{"compound": "MgCd₅Te₆", "space_group": "P-4m2", "method": "vdW-DF3-opt1", "calculated widest band gap in the vicinity of the Fermi level [eV]": 0.812, "calculated energy gap between occupied and unoccupied states [eV]": 0.812}
{"compound": "Ba₂F₂BrI", "space_group": "P4mm", "method": "HSE06 hybrid DFT", "calculated widest band gap in the vicinity of the Fermi level [eV]": 5.445, "calculated energy gap between occupied and unoccupied states [eV]": 5.445}
{"compound": "ilmenite-type CdSnO₃", "system": "Sc at the Sn position, 1/8 substitution", "method": "HSE06 hybrid DFT", "calculated widest band gap in the vicinity of the Fermi level [eV]": 2.563, "calculated energy gap between occupied and unoccupied states [eV]": 0.000, "cell spin magnetic moment [μ_B]": 1, "maximum site-projected spin moment [μ_B]": 0.180, "experimental value": "undoped CdSnO3 (ilmenite, R-3): band gap = 3.07 eV"}
{"compound": "GaAl₅PAs₅", "space_group": "R3", "system": "neutral vacant As site (site 2 of 3), 24-atom host supercell", "method": "LAK", "calculated widest band gap in the vicinity of the Fermi level [eV]": 0.707, "calculated energy gap between occupied and unoccupied states [eV]": 0.000}
{"compound": "YClBr₂", "space_group": "C2/m", "method": "GW (G0W0@r2SCAN)", "calculated widest band gap in the vicinity of the Fermi level [eV]": 6.474, "calculated energy gap between occupied and unoccupied states [eV]": 6.474}
{"compound": "MgZn3Se4", "space_group": "I-42m", "system": "Cd substituting for Zn (site 1 of 2), 1 in 12", "method": "HISS", "calculated widest band gap in the vicinity of the Fermi level [eV]": 3.050, "calculated energy gap between occupied and unoccupied states [eV]": 3.050}
{"compound": "Ge₂N₂O", "space_group": "Cmc2₁", "system": "Pt at the Ge position, 1/12 substitution", "method": "HISS", "remark": "doubtful: this method may have relaxed the cell to another structure than the given one", "calculated widest band gap in the vicinity of the Fermi level [eV]": 2.619, "calculated energy gap between occupied and unoccupied states [eV]": 2.619}
{"compound": "ε-InSe", "system": "Zn at the In position (site 2 of 2), 1/16 substitution", "method": "HSE06+D3(BJ)", "calculated widest band gap in the vicinity of the Fermi level [eV]": 0.771, "calculated energy gap between occupied and unoccupied states [eV]": 0.000, "experimental value": "undoped InSe (P-6m2): band gap = 1.31 eV (4 K, near-band-edge photoluminescence peak)"}
{"compound": "CuAlTe₂", "space_group": "I-42d", "system": "Re at the Cu position, 1/10 substitution", "method": "HSE06 hybrid DFT", "remark": "doubtful", "calculated widest band gap in the vicinity of the Fermi level [eV]": 0.642, "calculated energy gap between occupied and unoccupied states [eV]": 0.642, "experimental value": "undoped CuAlTe2 (I-42d): band gap = 2.06 eV (approximate)"}
{"compound": "rhombohedral MoS₂", "system": "As at the S position (site 1 of 2), x_As = 12.5%", "method": "HSE06+D3(BJ)", "calculated widest band gap in the vicinity of the Fermi level [eV]": 0.686, "calculated energy gap between occupied and unoccupied states [eV]": 0.000}
{"compound": "K₂NaRhH₆", "space_group": "P-3m1", "system": "neutral K self-interstitial, 30-atom host supercell", "method": "r2SCAN meta-GGA", "calculated widest band gap in the vicinity of the Fermi level [eV]": 3.099, "calculated energy gap between occupied and unoccupied states [eV]": 0.000}
{"compound": "YSc3In2N6", "space_group": "P2/m", "system": "As substituting for N (next to 4 In and 2 Sc), 1 in 12", "method": "RS-DDH", "calculated widest band gap in the vicinity of the Fermi level [eV]": 1.130, "calculated energy gap between occupied and unoccupied states [eV]": 1.130}